We ran HSE06@PBE on LiNbO$_3$ (space group C2/m) (biaxial ε$_∥$ = -2.25%, (010) plane) and found that its computed band-gap energy is 5.45 eV. In the lab, unstrained LiNbO3 (R3c) shows an optical gap of 3.78 eV.

When 3R-MoSSe (space group R3m) (+2% biaxial strain in the (0001) plane, other dimensions held) is calculated with HSE06@PBE, the computed band-gap energy is 1.12 eV. When MoSSe (P3m1) is measured, the optical gap is 1.68 eV (film, 1 layer, photoluminescence).

We ran LDA on HfTiS$_4$ (space group P2/m) ([010]–[001] shear strain: +1.5%) and found that its computed band-gap energy is 0.00 eV.

When Ge$_5$Si$_7$ (space group Cm) is calculated with HSE06@PBE, the computed band-gap energy is 1.06 eV.